r²SCAN run on BiSr2Sb2 [I4/mmm] finished: net magnetization = 0.00 μB per atom
r²SCAN run on NiW2P3 [C2/m] finished: calculated band-gap energy = 0.00 eV
r2SCAN+rVV10 run on lithium fluoride [Immm] finished: modulus of elasticity in shear = 24 GPa, Young's modulus of elasticity = 57 GPa; vs lab value: LiF (cubic, Fm-3m): shear modulus 48 GPa (polycrystal, 293 K), Young's modulus 116 GPa (293 K, polycrystal average from single-crystal data)
r2SCAN+rVV10 run on Ba2OTe [I4/mcm] finished: E_f = -2.31 eV/atom
r²SCAN run on Mn2Sr3Sb2Te2 [P-3m1] finished: E_f = -1.25 eV/atom
GGA-PBE run on ScGdS3 [Pnma] finished: atomic volume = 21.7 Å^3/atom; vs lab value: volume 21.24 Å³/atom (diffraction)
r²SCAN run on OsWSi [Cmcm] finished: E_f = 0.00 eV/atom
r²SCAN run on CoFeCsAs2 [P4/nmm] finished: E_f = -0.36 eV/atom
r²SCAN run on Ga3Ni [P-3m1] finished: density ρ = 6.97 g/cm3, atomization energy per atom = 3.51 eV/atom, total density of states (TDOS) at E_F = 0.37 per eV per atom
r²SCAN run on Ba2YGaTe5 [Ima2] finished: E_f = -1.48 eV/atom
r²SCAN run on Na2RbCsO2 [P4mm] finished: density ρ = 4.26 g/cm3, E_compound − E_competing phases = 18 meV per atom, atomization energy per atom = 2.75 eV/atom
r2SCAN with spin-orbit coupling run on orthorhombic perovskite OsNaO3 finished: canting angle = 1.87 deg, weak FM moment per magnetic site = 0.064 Bohr magnetons